Within r2SCAN+D4, Ni2Si [Pnma] is found to have a cell volume per atom of 10.5 A^3/atom. In experiments on it, the volume is 10.92 Å³/atom (diffraction).

Within hybrid DFT (HSE06), orthorhombic silicon(IV) selenide is found to have a cell volume per atom of 37.0 A^3/atom. Measurements on it find a volume of 28.28 Å³/atom (diffraction).

Within AM05, monoclinic CuMnO2 is found to have a cell volume per atom of 11.2 A^3/atom. When it is measured, the volume is 11.38 Å³/atom (diffraction).

Within optB86b-vdW, W10O29 [P2/m] is found to have a cell volume per atom of 14.0 A^3/atom. In experiments on it, the volume is 13.67 Å³/atom (diffraction).

Within rev-vdW-DF2, α-manganous sulfate is found to have a cell volume per atom of 12.1 A^3/atom. Experiment gives it a volume of 12.09 Å³/atom (diffraction).

L12 FeNi3 was studied in vdW-DF3-opt2, where its cell volume per atom equals 10.8 A^3/atom. Experiment gives it a volume of 11.14 Å³/atom (diffraction).

Within B3LYP, CaCu5-type lanthanum pentanickel is found to have a cell volume per atom of 15.0 A^3/atom. In experiments on LaNi5 (P6/mmm), the volume is 14.42 Å³/atom (diffraction).

Within DFT (LDA), defect chalcopyrite CdGa2S4 [I-4] is found to have a cell volume per atom of 21.3 A^3/atom. Experimentally, it has a volume of 22.37 Å³/atom (diffraction).

Within DFT-PBE, YMnO3 [P63cm] is found to have a cell volume per atom of 12.6 A^3/atom. In the lab, it shows a volume of 12.37 Å³/atom (180 K, diffraction).

Within DFT-PBE, tetragonal LuAg2 [I4/mmm] is found to have a cell volume per atom of 20.7 A^3/atom.

triclinic Tl4Nb2S11 [P-1] was studied in RPBE (remark: it relaxed far from the starting structure), where its cell volume per atom equals 34.9 A^3/atom. Measurements on it find a volume of 25.44 Å³/atom (diffraction).

Within rev-vdW-DF2, MgS [F-43m] is found to have a cell volume per atom of 22.8 A^3/atom. In experiments on MgS (Fm-3m), the volume is 17.61 Å³/atom (diffraction).

orthorhombic bismuth tetrathiophosphate [Ibca] was studied in DFT-PBEsol, where its cell volume per atom equals 23.1 A^3/atom. As measured, BiPS4 (Ibca) has a volume of 24.13 Å³/atom (diffraction).

cubic Cd4As2I3 [Pa-3] was studied in AM05, where its cell volume per atom equals 30.9 A^3/atom. Measurements on it find a volume of 30.46 Å³/atom (diffraction).

CoB [Pnma] was studied in PET-OMat (a learned potential that was trained on PBE), at its own relaxed structure and not DFT's, where its cell volume per atom equals 7.8 A^3/atom. When CoB (Pnma) is measured, the volume is 7.86 Å³/atom (diffraction).

Within PBE0, GdRh2 [Fd-3m] is found to have a cell volume per atom of 17.6 A^3/atom.

K2EuSiSe5 [P21/c] was studied in HSE06+D3, where its cell volume per atom equals 26.9 A^3/atom. In the lab, K2EuSiSe5 (P21/c) shows a volume of 28.44 Å³/atom (171 K, diffraction).

Within DFT (r2SCAN), Re2Al [I4/mmm] is found to have a cell volume per atom of 14.2 A^3/atom.

Within DFT (r2SCAN), spinel MnV2O4 is found to have a cell volume per atom of 10.9 A^3/atom. As measured, it has a volume of 11.04 Å³/atom (diffraction).

Within revPBE+D3, AlB2-type MnB2 [P6/mmm] is found to have a cell volume per atom of 7.4 A^3/atom. As measured, it has a volume of 7.93 Å³/atom (diffraction).

monoclinic tantalum(III) chloride [C2/m] was studied in BLYP (remark: it relaxed far from the starting structure), where its cell volume per atom equals 43.7 A^3/atom. In the lab, TaCl3 (Fd-3m) shows a volume of 41.17 Å³/atom (diffraction).

tetragonal Tl2TeBr6 [P4/mnc] was studied in vdW-DF-cx, where its cell volume per atom equals 32.2 A^3/atom. In experiments on it, the volume is 33.10 Å³/atom (diffraction).

Within vdW-DF-cx, rhombohedral LiBaB9O15 [R-3c] is found to have a cell volume per atom of 11.6 A^3/atom. As measured, LiBaB9O15 (R-3c) has a volume of 11.43 Å³/atom (diffraction).

monoclinic Na2CdGe2S6 [Cc] was studied in PBE0, where its cell volume per atom equals 24.8 A^3/atom. In experiments on it, the volume is 23.99 Å³/atom (296 K, diffraction).